Computed values

r²SCAN gives As$_{3}$Y$_{2}$Zr [I4/mmm] a density of 5.943 g/cm^3, a nearest-neighbor distance averaged over all atoms of 2.798 angstrom, an a of 4.026 angstrom, a unit-cell edge length c of 17.02 angstrom and a mean distance between the arsenic site and the 6 closest atoms of 2.844 angstrom.

r²SCAN+rVV10 predicts that rock-salt GaP [Fm-3m] has a cell volume per atom of 16.6 Å³/atom. As measured, GaP (F-43m) has a volume of 20.24 Å³/atom (diffraction).